Simulation summary

formula	space group	system	expt.	theory	remark	result
Br₅Cl₃Zr₂	P1	+2.4% biaxial strain in (010), no Poisson relaxation	-	GLLB-SC	doubtful	reciprocal of the direction-averaged inverse hole effective mass 2.078 m_e
Mo2Cr2CN3	P-3m1	-	-	r²SCAN	doubtful: it includes the strain energy of another functional's geometry	ΔE_f -0.41 eV per atom
Al₂PSb	P3m1	with the lattice vectors of Al₂AsSb	-	LDA	without LO-TO splitting	top zone-centre optical mode 391 cm^-1
Ba₂O₉SrTi₃	Cmmm	(001) biaxial strain, ε = +3%	-	SevenNet-l3i5 (machine-learned potential)	-	E(ε) − E(0) 20.50 meV per atom; half-trace of the in-plane stress tensor (compression negative) 8.136 GPa
Al₄Ir₂MnNi	Cmmm	-	-	SevenNet-l3i5 (machine-learned potential)	without LO-TO splitting	top zone-centre optical mode 408 cm^-1
BaO₆SnSrTi	Pmm2	-	-	LDA	doubtful	average electron effective mass 0.65 m_e
Cd3Cu2MgO6	P4mm	-	-	LDA+U	-	average DOS within approximately ±0.4 eV of the Fermi level 0.284 states/eV per atom
C₂K₂Pd	P3̄m1	-	-	r²SCAN	-	average electron effective mass 0.39 m_e
CCaCoO₄	Ccc2	-	-	r²SCAN	-	maximum local spin moment 2.510 μ_B
A15 trimolybdenum silicide	Pm3̄n	-	volume 14.58 Å³/atom (diffraction)	GGA-PBE	-	cell volume per atom 14.8 A^3/atom
HfN₃Zr₂	P3̄m1	-	-	PET-OMat-S (machine-learned potential)	without LO-TO splitting	top zone-centre optical mode 624 cm^-1
rock-salt ScN	Fm-3m	-	-	GGA-PBE	-	average DOS within approximately ±0.2 eV of the Fermi level 0.022 states/eV per atom; shear modulus (VRH average) 152.6 GPa; VRH Young's modulus 363.1 GPa; stiffness matrix element C11 373.2 GPa; stiffness matrix element C12 105.8 GPa; stiffness matrix element C44 166.7 GPa
Bi₂Cl₂OSe	P4̄m2	with the lattice vectors of Bi₂OSCl₂	-	PBE0@PBE	-	computed band gap 2.50 eV
InGa2AlSb2As2	Cm	-	-	GGA-PBE	-	unit-cell edge length a 14.29 angstrom; cell parameter along the b axis 4.314 angstrom; unit cell dimension c 7.451 angstrom; mass density 4.951 g/cm³; mean distance to the closest neighbouring atom 2.566 angstrom; interaxial angle β in the conventional cell 99.88 degrees
Ag₄NiPdSn₂	P4̄m2	+4.5% [001]/[110] shear strain	-	SCAN	doubtful	N(E_F) 0.397 states/eV per atom
Co₉MoTa₂	R3̄m	under uniaxial strain of +1.6% in the [0001] direction	-	PET-OMat-S (machine-learned potential)	-	E(ε) − E(0) 3.414 meV per atom; uniaxial stress (tension positive) 5.675 GPa
AlLaO₄Pb	I4mm	-	-	GGA-PBEsol	-	ΔE_f -2.69 eV per atom
CNNb₂	P3̄m1	(0001) biaxial strain, ε = +2%	-	GGA-PBEsol	-	average DOS within approximately ±0.2 eV of the Fermi level 0.467 states/eV per atom; E(ε) − E(0) 16.39 meV per atom; half-trace of the in-plane stress tensor (compression negative) 12.35 GPa
Br₅Na₂Rb₃	I4/mmm	(001) biaxial strain, ε = +1.5%	-	r2SCAN+D3(BJ)	-	reciprocal of the direction-averaged inverse hole effective mass 1.717 m_e; E(ε) − E(0) 2.040 meV per atom; half-trace of the in-plane stress tensor (compression negative) 0.590 GPa
Ge₅Si₄Ta	I4̄m2	-	-	GGA-PBE	doubtful: it includes the strain energy of another functional's geometry	ΔE_f 0.31 eV per atom
zirconium disulphide	Pca2₁	under uniaxial strain of +0.75% in the [100] direction	-	RPBE	-	average electron effective mass 0.78 m_e
rock-salt CsF	Fm-3m	+3% biaxial strain in the (001) plane	-	PET-MAD-S 1.6 (machine-learned potential)	-	E(ε) − E(0) 7.500 meV per atom; half-trace of the in-plane stress tensor (compression negative) 1.343 GPa
GeMo3C3Sn	P3m1	at 20 GPa	-	GGA-PBE	-	unit-cell edge length a 3.379 angstrom; unit cell dimension c 11.30 angstrom; mass density 7.653 g/cm³; mean distance to the closest neighbouring atom 2.043 angstrom; shortest C nearest-neighbour distance 1.936 angstrom; d_max from C to its first coordination shell 2.198 angstrom
AgPdV2F11	P-1	-	-	PBE+U	-	cell volume per atom 14.1 A^3/atom
Pb2SSe	P4/nmm	-1.5% biaxial strain in the (001) plane	-	GGA-PBEsol	-	E(ε) − E(0) 6.012 meV per atom; half-trace of the in-plane stress tensor (compression negative) -2.413 GPa
Al₂GaP₅Sc₂	Imm2	-	-	GGA-PBEsol	-	mass density 2.760 g/cm³; mean distance to the closest neighbouring atom 2.401 angstrom; unit-cell edge length a 3.919 angstrom; cell parameter along the b axis 20.63 angstrom; unit cell dimension c 5.483 angstrom; ⟨d⟩ from the P site to its 4 NNs 2.440 angstrom
Li₂O₄RhSc	P3̄m1	-	-	GGA-PBEsol	-	average electron effective mass 1.01 m_e
luberoite (Pt₅Se₄)	-	-	formation enthalpy -58 kcal/mol (298 K)	GGA-PBEsol	-	ΔE_f -0.32 eV per atom
lead zirconate titanate 50/50	I4mm	+2% biaxial strain in (001), no Poisson relaxation	-	SCAN	-	reciprocal of the direction-averaged inverse hole effective mass 0.573 m_e
GeSi	P3m1	(0001) biaxial strain, ε = +2.4%	Si0.5Ge0.5 (alloy, amorphous): optical gap 1.45 eV (film, hydrogenated a-Si,Ge:H, about 50 at.% Ge, glow discharge, Tauc plot)	B3PW91	-	computed band gap 1.25 eV
Al₂GaInO₆	Cm	(001) biaxial strain, ε = +1%	-	GGA-PBE	-	d_max from Ga to its first coordination shell 2.138 angstrom; out-of-plane strain ε_⊥ for the (001) orientation -0.680 %
AgAu₂InSn₂	Immm	with the lattice vectors of InCuAu₂Sn₂	-	GGA-PBEsol	-	average DOS within approximately ±0.2 eV of the Fermi level 0.372 states/eV per atom